We ran r²SCAN on PbTi3O7 (C2, monoclinic) and found that its average volume per atom is 11.7 A^3/atom.
We ran r²SCAN on HfNb6Mo5 (P-3m1, trigonal) and found that its average volume per atom is 17.1 A^3/atom.
When CsCuO (I41/acd) is calculated with r2SCAN+U, the average volume per atom is 24.0 A^3/atom. In the lab, CsCuO (Ama2) shows a volume of 25.60 Å³/atom (diffraction).
We ran HSE06 on Li2CuVO4 (Pmn2_1, orthorhombic) and found that its average volume per atom is 11.0 A^3/atom.